Simulation summary

Compound & Space group & Case & Method & Remark & Result & experimental value \\
\hline
Ba1 O10 Pb3 S2 & Cm, no. 8 & - & PBE & - & volume per atom 17.3 Å^3/atom & - \\
PbS & I4/mmm & P substituting for S, under -0.5% of biaxial strain in the (001) plane, 1 in 16 & PBE & - & lattice parameter a 4.228 Å; lattice constant c 5.998 Å; avg. dopant–NN distance (6 neighbors) 2.935 Å; atomic volume change ΔΩ/Ω$_0$ -0.305 % & - \\
As1 In4 P3 & P-43m, no. 215 & - & MACE-MPA-0 (machine-learned potential) & - & ω$_{max}$(Γ) of the simulation cell 305.6 1/cm; ΔH$_{mix}$ relative to InP (F-43m) and InAs (F-43m) 0.392 meV per atom & - \\
B32 sodium thallide & - & - & PET-MAD-S 1.6 (machine-learned potential) & - & volume per atom 26.3 Å^3/atom & volume = 25.97 Å³/atom (diffraction) \\
N1 Nb1 Ta1 & P31m, no. 157 & neutral Va$_{Ta}$, relative to the pure elements, supercell of 27 atoms & PET-MAD-S 1.6 (machine-learned potential) & - & formation energy 2.66 eV & - \\
C1 Hf2 O1 & R-3m, no. 166 & neutral Va$_{O}$, 28-site supercell & r2SCAN & - & average DOS within approximately ±0.4 eV of the Fermi level 0.283 states/eV per atom & - \\
Ge1 Si1 Ti2 & C2/m, no. 12 & - & WC & - & average DOS within approximately ±0.2 eV of the Fermi level 0.520 states/eV per atom & - \\
Sb3InGa2Se6Te3 & - & sheet & LDA & doubtful: it includes the strain energy of another functional's geometry & enthalpy of formation -0.24 eV per atom & - \\